{"compound": "ordered PbHf₀.₅Zr₀.₅O₃", "space_group": "P4/mmm", "method": "HSE06@PBE", "theoretical band gap [eV]": 3.5}
{"compound": "NbTi2Mo3N6", "space_group": "P3m1", "system": "at 7.5 GPa", "method": "LDA", "theoretical band gap [eV]": 0.0}
{"compound": "IrRu₂", "space_group": "I4/mcm", "method": "revPBE", "theoretical band gap [eV]": 0.0}
{"compound": "indium phosphide", "space_group": "R3̄m", "method": "r2SCAN+D3(BJ)", "theoretical band gap [eV]": 0.8, "measured": "InP (zincblende, F-43m): band gap = 1.34 eV (300 K)"}
{"compound": "ordered In₀.₅Ga₀.₅Se", "space_group": "R3m", "system": "uniaxial [112̄0] strain of +3.6%", "method": "HSE06@PBE", "theoretical band gap [eV]": 0.5}
{"compound": "HfMoN₂", "space_group": "P4/mmm", "system": "cell parameters taken from TiMoN₂", "method": "HSE06", "theoretical band gap [eV]": 0.0}
{"compound": "ReMoS₃Se", "space_group": "P3m1", "system": "under an applied pressure of 6 GPa", "method": "LDA", "theoretical band gap [eV]": 0.0}
{"compound": "cesium thallium trichloride", "space_group": "Fm3̄m", "method": "PBE0@PBE", "theoretical band gap [eV]": 2.3, "measured": "CsTlCl3 (perovskite): optical gap = 2.5 eV (approximate)"}
{"compound": "LaYAl2O6", "space_group": "Imm2", "method": "HSE06", "theoretical band gap [eV]": 5.7}
{"compound": "MoSSe", "space_group": "P3̄m1", "system": "uniaxial [0001] strain of +4.5%", "method": "LDA", "theoretical band gap [eV]": 0.8, "measured": "MoSSe (P3m1): optical gap = 1.68 eV (film, 1 layer, photoluminescence)"}
{"compound": "TiCr₃Al₂C₂", "space_group": "P3m1", "system": "uniaxial [112̄0] strain of +1.2%", "method": "LDA", "theoretical band gap [eV]": 0.0}
{"compound": "cubic barium zirconate", "method": "LDA", "theoretical band gap [eV]": 3.0, "measured": "band gap = 4.97 eV (powder, 295 K, diffuse reflectance)"}
{"compound": "AuAgZn2", "space_group": "Fm-3m", "method": "revTPSS", "theoretical band gap [eV]": 0.0}
{"compound": "silicon", "space_group": "C2/m", "method": "GGA-PBEsol", "theoretical band gap [eV]": 0.2, "measured": "Si (Fd-3m): band gap = 1.11 eV (300 K)"}
{"compound": "CaMgNH", "space_group": "I4̄m2", "method": "r²SCAN", "theoretical band gap [eV]": 1.8}
{"compound": "Si₄C₃Ge", "space_group": "Cm", "system": "uniaxial [100] strain of -4.5%", "method": "GGA-PBE", "theoretical band gap [eV]": 0.0}
{"compound": "HfW₂Mo₃N₆", "space_group": "P3̄m1", "system": "under an applied pressure of 6 GPa", "method": "GGA-PBE", "theoretical band gap [eV]": 0.0}
{"compound": "TaTiC2", "space_group": "R-3m", "system": "+2.4% uniaxial strain along [1-100], other dimensions held", "method": "GGA-PBE", "theoretical band gap [eV]": 0.0}
{"compound": "vanadium disulfide", "system": "isolated sheet, uniaxial ε = -1.5% along the shortest lattice translation", "method": "GGA-PBE", "remark": "doubtful: so small a gap may close between the k-points", "theoretical band gap [eV]": 0.0}
{"compound": "SnTeO₅", "space_group": "Pnma", "method": "PBE+D3(BJ)", "theoretical band gap [eV]": 0.0}
{"compound": "ordered CdSe₀.₅Te₀.₅", "space_group": "P4̄m2", "method": "SCAN", "theoretical band gap [eV]": 0.9}
{"compound": "YScInN₃", "space_group": "P3̄m1", "system": "P3̄m1-type order, 0% pairs of dissimilar atoms", "method": "LAK", "theoretical band gap [eV]": 1.2}
{"compound": "SrTaSbO₆", "space_group": "F4̄3m", "method": "LAK", "theoretical band gap [eV]": 3.8}
{"compound": "Ba₂LaRuO₆", "space_group": "C2/m", "method": "PBE0", "theoretical band gap [eV]": 3.0}
{"compound": "B₆P₅N", "space_group": "Cm", "system": "+3% shear, axes [100] and [010]", "method": "r²SCAN", "theoretical band gap [eV]": 1.3}
{"compound": "Zn₄VN₄", "space_group": "P4̄3m", "system": "under an applied pressure of 10 GPa", "method": "GGA-PBEsol", "theoretical band gap [eV]": 0.0}
{"compound": "HfZr3S8", "space_group": "Pmm2", "method": "r2SCAN0", "theoretical band gap [eV]": 2.6}
{"compound": "K₂NaGaP₂", "space_group": "Ibam", "system": "uniaxial [010] strain of -3%", "method": "HSE06@PBE", "theoretical band gap [eV]": 2.1}
{"compound": "HfSnO4", "space_group": "P-4m2", "system": "on the lattice of HfTiO4", "method": "HSE06", "theoretical band gap [eV]": 3.6}
{"compound": "ordered W₀.₂₅Mo₀.₇₅S₁.₅Se₀.₅", "space_group": "Pm", "system": "uniaxial [010] strain of +1%", "method": "GW (G₀W₀@PBE)", "theoretical band gap [eV]": 1.2}
{"compound": "CaIrO3-type Ga2O3", "space_group": "Cmcm", "method": "PBEsol+D3", "theoretical band gap [eV]": 1.4, "measured": "Ga2O3 (β, C2/m): band gap = 4.85 eV"}
{"compound": "ordered CdS₀.₅Te₀.₅", "space_group": "P3m1", "system": "biaxially strained by +1.5% in the (0001) plane", "method": "B3LYP", "theoretical band gap [eV]": 1.3}